Calculations on Sr3Sc2O6 (space group I4/mmm) (+1.2% biaxial strain in the (001) plane) with r2SCAN meta-GGA yield a calculated direct band gap of 3.093 eV.
In experiments on Ga0.25Al0.75N (alloy, P63mc), the band gap is 5.2 eV (film, doped, 295 K, photoluminescence). Calculations on ordered Ga0.25Al0.75N (space group R3m) ((0001) in-plane biaxial strain of -1%) with DFT (PBEsol) yield a calculated electronic band gap of 2.8 eV.
With HSE06 hybrid DFT, we obtain for AsBaCdH (space group P4/nmm) a volume per atom of 23 Å3/atom.
Calculations on NiGaSn (space group F-43m) with SCAN yield a near-Fermi-level density of states (DOS, window half-width ≈ 0.2 eV) of 0.321 states/eV per atom and an average vF of 10.19 10⁵ m/s.